Simulation summary

| Compound | Space group | System | Theory | Remark | Result | experimental value |
|---|---|---|---|---|---|---|
| hexagonal close-packed Al | - | (0001) in-plane biaxial strain of +0.5% | GGA-PBE | - | volume 16.7 Å³ per atom | unstrained Al (Fm-3m): volume = 16.41 Å³/atom (diffraction) |
| GeNiPdSi | Pmn2_1 | (001) in-plane biaxial strain of +3% | PET-OMAD-S (machine-learned potential) | - | strain energy E_s 14.81 meV per atom; half-trace of the in-plane stress tensor (compression negative) 5.414 GPa | - |
| BaO6Ru3 | R3m | fixed BaNb3O6 cell | GGA-PBEsol | - | mean nearest-neighbour (NN) spacing 1.981 Å; avg. NN distance at the Ru site (6 neighbors) 2.208 Å | - |
| ordered VSe0.5S0.5 | P-6m2 | - | PBEsol+SOC | doubtful: it includes the strain energy of another functional's geometry | E_f -0.81 eV/atom | - |
| ordered MoS0.75Te1.25 | Pm | (001) in-plane biaxial strain of +3% | PBE+D3(BJ) | - | density of states within about 0.4 eV of the Fermi energy 0.399 states/eV per atom; strain energy E_s 19.76 meV per atom; half-trace of the in-plane stress tensor (compression negative) 4.923 GPa | - |
| rhombohedral Sb2Se3 | R-3m | - | LDA | - | volume 25.6 Å³ per atom | Sb2Se3 (Pnma): volume = 27.09 Å³/atom (diffraction) |
| GeSi3C4 | P3m1 | -1% biaxial strain in the (0001) plane | r²SCAN | - | strain energy E_s 4.173 meV per atom; half-trace of the in-plane stress tensor (compression negative) -6.227 GPa | - |
| MnSbS3 | R-3 | -1.6% biaxial strain in the (0001) plane | rVV10 | - | a 6.336 Å; cell parameter along the c axis 17.93 Å; theoretical density 4.361 g/cm³; mean nearest-neighbour (NN) spacing 2.409 Å; shortest S–X distance (X in the first shell) 2.350 Å; maximum first-shell S–neighbour separation r_max 2.949 Å | - |